DFT results

Calculations on ScIn₃Cl₆ in P2₁/c (no spin) with r2SCAN+rVV10 yield a heat of formation of -1.60 eV/atom. Calculations on RhTe₂ (rhodium ditelluride) in Pnnm with r2SCAN, for the best-conducting or the mean polarisation yield a lowest plasmon energy (best-conducting or mean polarization) of 18.57 eV. With r²SCAN, we obtain for LiAl₂VN₄ in Pmn2₁ a volume of 10.7 Å³ per atom. Calculations on Ag₂SiP₂ in Ibam with r2SCAN+rVV10 yield a heat of formation of -0.02 eV/atom. Calculations on Ba2In3Ga in Cm with r²SCAN yield a volume of 31.0 Å³ per atom. Calculations on BaMg₂IrH₈ in Pmmm with r²SCAN yield a total magnetic moment per atom of 0.00 μ_B/atom. Calculations on BaScInBr₆ in P2₁ with r2SCAN+rVV10 yield a total magnetic moment per atom of 0.00 μ_B/atom. Calculations on Mg2RuH6 in Fm-3m with HSE06 yield a theoretical min. direct gap of 4.53 eV. With HSE06, we obtain for LiBaSb in P63/mmc a theoretical electronic band gap of 1.26 eV. Calculations on LuAgS₂ in I4₁md with a calculation of effective masses (r2SCAN on HSE06's structure, without spin-orbit coupling) yield a hole effective mass in the lightest direction of 0.45 m_e, a maximum eigenvalue of the hole effective-mass tensor of 3.29 m_e, a VB1–VB2 splitting at the VBM of 0.00 eV, a smallest splitting between the lowest and next conduction bands near the conduction band minimum of 0.42 eV and a closest approach in energy of the top valence band to the next lower band around the VBM of 0.00 eV. With r²SCAN, we obtain for brannerite-type zinc metavanadate a volume of 11.1 Å³ per atom. In the lab, ZnV2O6 (C2) shows a volume of 11.07 Å³/atom (diffraction). With r2SCAN+rVV10, we obtain for LiAlF₄ (lithium aluminum tetrafluoride) in C2/c a volume of 11.5 Å³ per atom.